compound	space group	system	theory	remark	result	lab value
Sr5PbS6	P-31m	-	DFT-r2SCAN	-	second-order elastic constant C13 26.76 GPa; second-order elastic constant C33 114.9 GPa; second-order elastic constant C44 32.06 GPa; Poisson's ratio (Voigt–Reuss–Hill average) 0.254; polycrystalline longitudinal sound velocity 4.714 km/s; polycrystalline transverse sound velocity 2.707 km/s	-
Fr4NaAg3S4	C2/m	at 2 GPa	DFT-r2SCAN	-	directionally averaged hole effective mass (harmonic mean) 1.105 m_0	-
LaFCl2	P6_3/mmc	+1.6% biaxial strain in the (0001) plane, other dimensions held	SevenNet-l3i5+D3(BJ) (machine-learned potential)	-	strain energy 5.530 meV per atom; mean in-plane stress (negative in compression) 2.238 GPa	-
trigonal BaSi2	P-3m1	-2% uniaxial strain along [1-100]	WC	-	average volume per atom 24.7 A^3/atom	unstrained BaSi2 (P-3m1): volume 25.20 Å³/atom (diffraction)
Nb4Ga4BiSb3	I4mm	-	PET-OMat-S (machine-learned potential)	-	average volume per atom 19.9 A^3/atom	-
Pt3Co3Ni4	P3m1	-	PBEsol+DMFT	-	largest persistent d-electron local moment in the paramagnet 1.108 Bohr magnetons; largest instantaneous d-electron local moment 1.740 Bohr magnetons; quasiparticle mass enhancement 1/Z 2.394	-
HfAuZn4	P6/mmm	-2.4% uniaxial strain along [0001]	PBEsol+SOC	-	calculated bandgap 0.00 eV	-
Sr2AuSn	Amm2	-	HSEsol	-	bulk modulus B0 37 GPa	-
CeIrAl4Ge2	P4/mmm	-	DFT-r2SCAN	doubtful: the average over energy may be far from the value at the Fermi level itself, and can even change the other way	N(E) within ~0.2 eV of EF 0.704 states/eV per atom	-
Sn6CuTeSe	P-6	-	HISS+SOC	-	calculated bandgap 0.00 eV	-
Ni3AuSn2	P6/mmm	-	DFT-PBEsol	doubtful	N(E) within ~0.2 eV of EF 0.613 states/eV per atom	-
SrCu6As2	P4/mmm	-	DFT-PBEsol	-	E_f -0.27 eV atom⁻¹	-
Mg2LaTaO6	R-3	at 7.5 GPa	DFT-PBEsol	-	calculated bandgap 4.32 eV	-
Ag3HfF7	Cm	-	M06	-	calculated bandgap 4.08 eV	-
ZrHf3N4	Cmmm	-	revTPSS	-	N(E) within ~0.2 eV of EF 0.294 states/eV per atom	-
Sr2Ca2Sb2S	I4/mmm	+6.75% shear strain between [001] and [110]	DFT-HSE06	-	me* 0.28 m_0	-
ScPbIO6	P312	-	DFT-PBEsol	-	me* 0.68 m_0	-
Ca6SO2I6	P-31m	-	HSE06+D3(BJ)	-	calculated lowest direct bandgap 3.655 eV; directionally averaged hole effective mass (harmonic mean) 0.543 m_0; arithmetic mean of the Voigt and Reuss shear moduli 15.06 GPa; VRH Young's modulus 38.82 GPa; second-order elastic constant C11 65.76 GPa; second-order elastic constant C12 29.13 GPa	-
RbCrVCl6	P-31c	+1% biaxial strain in the (0001) plane	r²SCANh	-	calculated bandgap 1.59 eV	-
MgHg2ZnSe4	Ama2	-	DFT-PBEsol	-	average volume per atom 26.5 A^3/atom	-
AuCuFe2O4	P-6m2	+2.4% biaxial strain in the (0001) plane, other dimensions held	SCAN+rVV10	-	total magnetic moment per atom 1.24 Bohr magnetons per atom	-
MgBeMn2Te4	R3m	-	DFT-r2SCAN	not the ground state	average volume per atom 30.2 A^3/atom	-
PuRu	Pm-3m	+0.8% uniaxial strain along [110]	DFT-r2SCAN	doubtful	lowest Γ-point phonon frequency excluding acoustic modes (imaginary reported as negative) 127.8 cm^-1	-
CdClI	P-1	Cm order with 58% unlike pairs	PBEsol+D3	-	relative energy E_rel (reference: C2/m ordering) 24.87 meV per atom	-